DFT results

When Cr4Mn2Zn3C3 [C2/c] is calculated with r2SCAN meta-GGA, the cell volume per atom is 11.7 A^3/atom.

We ran r2SCAN meta-GGA on Na4SiS4 [P-421c] and found that its cell volume per atom is 22.1 A^3/atom.

We ran r2SCAN meta-GGA on Dy2Ru3Ge5 [Ibam] and found that its cell volume per atom is 17.4 A^3/atom. Experiment gives Dy2Ru3Ge5 (P4/mnc) a volume of 17.01 Å³/atom (298 K, diffraction).

When GeVS2 [P6_3/mmc] is calculated with r2SCAN meta-GGA, the cell volume per atom is 17.5 A^3/atom.

We ran r2SCAN+rVV10 on C14H22Cl4N2NiO10 [P-1] and found that its cell volume per atom is 10.0 A^3/atom.

We ran r2SCAN+U on CaAgCu2F8 [I-4] and found that its cell volume per atom is 12.8 A^3/atom.

We ran r2SCAN+U on ZnMn3(P2O7)2 [P2_1/c] and found that its cell volume per atom is 11.3 A^3/atom.

When Zr2NiAs [Amm2] is calculated with r2SCAN meta-GGA, the cell volume per atom is 17.6 A^3/atom.

We ran r2SCAN meta-GGA on Y6Mg5Au [Cmmm] and found that its cell volume per atom is 26.7 A^3/atom.

We ran r2SCAN meta-GGA on Ca4Ni3In16 [P4/mmm] and found that its cell volume per atom is 23.1 A^3/atom.

When Ti4Cu3Ga [R-3m] is calculated with r2SCAN meta-GGA, the cell volume per atom is 14.7 A^3/atom.

We ran r2SCAN meta-GGA on HfZrPd4In2 [P-6m2] and found that its cell volume per atom is 18.4 A^3/atom.